Formula & Space group & Case & Method & Remark & Result & observed \\
\hline
zinc mercury telluride (ZnHgTe$_{2}$) & Cm, monoclinic & - & r2SCAN meta-GGA & - & formation energy -0.37 eV/atom & - \\
rock-salt silver chloride(001) slab & Fm-3m, cubic & 11.2 Å thick film & DFT-LDA & - & ionization potential 5.92 eV & AgCl (Fm-3m): ionisation energy = 6 eV (photoemission threshold) \\
Ba$_{2}$ScCAs(11-20) slab & P-6m2, hexagonal & 6.3 Å thick film & AM05 & - & work function 1.84 eV & - \\
chromium silicon telluride & R-3, rhombohedral & - & DFT (PBE) & - & computed band gap 0.24 eV & band gap = 0.4 eV (layered rhombohedral R-3, single crystal, 300 K, UV-visible absorption) \\
Sb$_{2}$SSeI$_{2}$ & Pmn2$_{1}$, orthorhombic & neutral S-on-Sb antisite (3-fold site), 24-atom host supercell & PBE+D3(BJ) & doubtful & net spin moment of the cell 1 μB & - \\
Ga$_{3}$AsSb$_{2}$ & P3m1, trigonal & neutral interstitial H atom, 24-atom host supercell & DFT (PBEsol) & - & largest shift of a host atom 0.484 Å & - \\
Zn$_{2}$SSe(010) slab & Pmc2$_{1}$, orthorhombic & 13.4 Å thick film & PBE+D3(BJ) & - & electron affinity 3.87 eV & - \\
zirconium titanium oxide (ZrTi$_{2}$O) & Cmmm, orthorhombic & W-for-Zr substitution (14-fold site), 12.5% W-doped & DFT (PBE) & - & lattice constant a 4.939 Å; lattice constant b 8.059 Å; lattice constant c 5.968 Å; mean distance from the doped site to its 14 nearest neighbours 3.067 Å; change in volume per atom -2.174 % & - \\
cubic gallium antimonide & - & As-for-Sb substitution, 1 in every 16 substituted & DFT (PBE) & - & lattice constant a 6.184 Å; mean distance from the doped site to its 4 nearest neighbours 2.546 Å; change in volume per atom -1.326 % & - \\
4H-Ag & P63/mmc & (0001) surface, 7.0 Å film & DFT (PBE) & doubtful & density of states within about 0.2 eV of the Fermi level 0.310 states/eV per atom & - \\
zirconium platinum silicide (ZrPtSi) & F-43m, cubic & (110) surface, 4.3 Å thick film & DFT-LDA & - & work function 3.36 eV & - \\
mercury zinc cadmium telluride (Hg$_{2}$ZnCdTe$_{4}$) & I-42m, tetragonal & - & PET-OMat-S (machine-learned potential) & - & bulk modulus 35 GPa & - \\